First-principles data

We ran RPBE on LiAuCo2O4 (C2/m) and found that its volume is 11 Å³/atom.
When zincblende InSb (F-43m) is calculated with PET-OMAD-S (machine-learned potential), the volume is 35 Å³/atom. In experiments on it, the volume is 33.85 Å³/atom (diffraction).
We ran PET-MAD-S 1.6 (machine-learned potential) on ScAl3N4 (Cm) and found that its volume is 11 Å³/atom.
When zincblende CdTe (F-43m) (-4.5% uniaxial deformation along [111]) is calculated with WC, the volume is 33 Å³/atom. In experiments on unstrained CdTe (F-43m), the volume is 34.01 Å³/atom (diffraction).
We ran GGA-PBEsol on spinel Sn<sub>3</sub>N<sub>4</sub> (Fd-3m) and found that its volume is 13 Å³/atom.
When In3AlAs4 (P3m1) is calculated with MACE-MPA-0+D3(BJ) (machine-learned potential), the volume is 27 Å³/atom.
We ran r²SCAN on ZnAl2 (I4/mmm) (at 4 GPa) and found that its volume is 15 Å³/atom.
We ran SevenNet-0 (machine-learned potential) on double perovskite Ba2FeMoO6 and found that its volume is 14 Å³/atom. In experiments on Ba2FeMoO6 (Fm-3m), the volume is 13.13 Å³/atom (diffraction).
We ran r²SCAN on tetragonal PtNi<sub>3</sub>Al<sub>4</sub> (P4/mmm) and found that its volume is 12 Å³/atom.
We ran PBE+D3(BJ) on cubic ZnTe and found that its volume is 28 Å³/atom. When it is measured, the volume is 28.22 Å³/atom (diffraction).
We ran GGA-PBE on tetragonal GePb<sub>3</sub> (P-4m2) and found that its volume is 39 Å³/atom.
When orthorhombic CrMnBi<sub>2</sub> (Pnnm) is calculated with GGA-PBEsol, the volume is 22 Å³/atom.
We ran MACE-MPA-0 (machine-learned potential) on trigonal CrFeCN (P3m1) (under biaxial strain of -0.8% in the (0001) plane) (remark: doubtful) and found that its volume is 9 Å³/atom.
When rhombohedral ScAlIn<sub>2</sub>O<sub>6</sub> (R3) (under biaxial strain of +2.4% in the (10-10) plane) is calculated with PET-OMAD-S (machine-learned potential), the volume is 12 Å³/atom.
When Ta2MoCd (Fm-3m) is calculated with PET-OMat-S (machine-learned potential), the volume is 18 Å³/atom.
We ran GGA-PBEsol on cubic Na<sub>2</sub>CuLaCl<sub>6</sub> (Fm-3m) (2 GPa) and found that its volume is 26 Å³/atom.
When orthorhombic KCuZrS<sub>3</sub> (Cmcm) is calculated with LDA, the volume is 20 Å³/atom.
When orthorhombic NaAuCo<sub>2</sub>O<sub>3</sub> (P2<sub>1</sub>2<sub>1</sub>2<sub>1</sub>) is calculated with PBE+U, the volume is 14 Å³/atom.
We ran GGA-PBE on cubic ZnSe and found that its volume is 24 Å³/atom. When it is measured, the volume is 22.55 Å³/atom (diffraction).
When ScMn2Sb2 (P-3m1) (+1.2% biaxial strain in the (0001) plane) is calculated with GGA-PBEsol, the volume is 21 Å³/atom.
When monoclinic Y<sub>4</sub>BiAsO<sub>4</sub> (C2/m) (-1.5% uniaxial deformation along [010]) is calculated with vdW-DF, the volume is 20 Å³/atom.
When monoclinic Mg<sub>5</sub>Zn<sub>2</sub>O<sub>7</sub> (C2/m) is calculated with rigid-ion Morse (force field), the volume is 9 Å³/atom.
We ran GGA-PBE on tetragonal ordered SnSe<sub>0.2</sub>Te<sub>0.8</sub> (I4/mmm) and found that its volume is 32 Å³/atom.
When trigonal ordered Ta<sub>1.5</sub>Nb<sub>1.5</sub>RuC<sub>2</sub> (P-3m1) (+1% uniaxial deformation along [1-100]) is calculated with MACE-MPA-0 (machine-learned potential), the volume is 13 Å³/atom.